- VTlRb2O4 in No. 11: DFT (r2SCAN) calculated E_CBM − E_VBM over the mesh k-points only (may exceed the true Eg, taken as 0 if below 0.1 eV) 3.64 eV
- GeHfO4 in No. 65: PBE0@PBE calculated smallest valence-to-conduction band gap at the same k-point 4.167 eV
- HfVSe4 in P21/c: DFT (r2SCAN) (remark: doubtful: it includes the strain energy of another functional's geometry) formation enthalpy -1.02 eV atom⁻¹
- SnSiO4 in No. 5: DFT-PBEsol (remark: doubtful) hole effective mass mh* harmonically averaged over directions 1.912 m₀
- SnGeBi2Te5 in No. 1, P1 ordered phase, 56% dissimilar pairs: DFT-PBEsol formation enthalpy -0.15 eV atom⁻¹
- Cu3Sr2O4Cl2 in No. 139: DFT (LDA) density of states within about 0.4 eV of the Fermi energy 0.277 states/eV per atom, spin polarization near the Fermi level 5.73 %, max. atomic spin moment ms 0.301 μB; vs measured: ordered moment = 0.8 μB (single crystal, for Cu, 10 K, neutron diffraction)
- AlY2BN4 in No. 8, under an applied pressure of 5 GPa: GLLB-SC hole effective mass mh* harmonically averaged over directions 1.771 m₀
- perovskite CdCsF3, uniaxial strain ∥ [110]: +2%, transverse dimensions constant: PBE0@PBE calculated bandgap energy 6.09 eV
- HfAl2MgO6 in No. 123: rev-vdW-DF2 calculated smallest valence-to-conduction band gap at the same k-point 2.891 eV
- AlB3N2Sb2 in P3m1, at 1 GPa: PET-OMat-S (machine-learned potential) mean atomic volume 13.7 Å³/atom
- Ti2ZrN2O in No. 107, +0.5% isotropic strain within the (100) plane: DFT-PBEsol density of states within about 0.2 eV of the Fermi energy 0.520 states/eV per atom, elastic strain energy 0.673 meV/atom, average in-plane stress (tensile positive) 2.060 GPa
- LuNaO2 in No. 141, +2.25% isotropic strain within the (001) plane: PET-OMat-S (machine-learned potential) elastic strain energy 9.734 meV/atom, average in-plane stress (tensile positive) 5.237 GPa
- InSe, nanosheet: DFT-PBE min. optical phonon freq. at Γ (imag. as negative) 36.50 cm-1
- Mo6Co7 in R-3m: DFT-PBE density of states within about 0.4 eV of the Fermi energy 1.163 states/eV per atom, spin polarization near the Fermi level -5.45 %, max. atomic spin moment ms 1.017 μB
- YTaO4 in Cmmm: WC hole effective mass mh* harmonically averaged over directions 2.305 m₀
- NiCoB2 in No. 38, -3% isotropic strain within the (001) plane: DFT-PBEsol (remark: doubtful) average in-plane stress (tensile positive) -15.64 GPa
- rhombohedral GeTe: PET-MAD-S 1.6 (machine-learned potential) C44 31.60 GPa, Poisson's ratio (Voigt–Reuss–Hill average) 0.189, polycrystalline longitudinal sound velocity 3.260 km s⁻¹, aggregate shear-wave velocity VS 2.018 km s⁻¹, Debye temperature derived from elastic moduli 218.6 K; vs measured: Poisson's ratio = 0.27 (resonant ultrasound spectroscopy at room temperature), longitudinal speed of sound = 3437 m/s, transverse speed of sound = 1.8 km/s (polycrystal, resonant ultrasound spectroscopy), Debye temperature = 166 K (calorimetric, from liquid-helium-range heat capacity)
- AgAlS2 in P3m1, -1% uniaxial strain along [1-100]: AM05 (remark: doubtful) CBM effective mass 0.38 m₀
- ZrSSe, nanosheet: rev-vdW-DF2 (remark: doubtful) E_vac − E_VBM 6.13 eV
- BiAsSeTe2, sheet: DFT-PBEsol formation enthalpy -0.12 eV atom⁻¹
- Ni2Pd in No. 194: DFT-PBE density of states within about 0.2 eV of the Fermi energy 1.954 states/eV per atom, spin polarization near the Fermi level -76.53 %, max. atomic spin moment ms 0.771 μB
- C11b NbSi2 in No. 139: vdW-DF-cx density of states within about 0.2 eV of the Fermi energy 0.317 states/eV per atom, average vF 6.642 10⁵ m/s
- Zn5CdTe6 in No. 21: DFT (LDA) mean atomic volume 25.1 Å³/atom
- NiCo2FeB4 in No. 6, -1.5% isotropic strain within the (100) plane: revPBE density of states within about 0.2 eV of the Fermi energy 0.297 states/eV per atom, spin polarization near the Fermi level -22.79 %, max. atomic spin moment ms 0.532 μB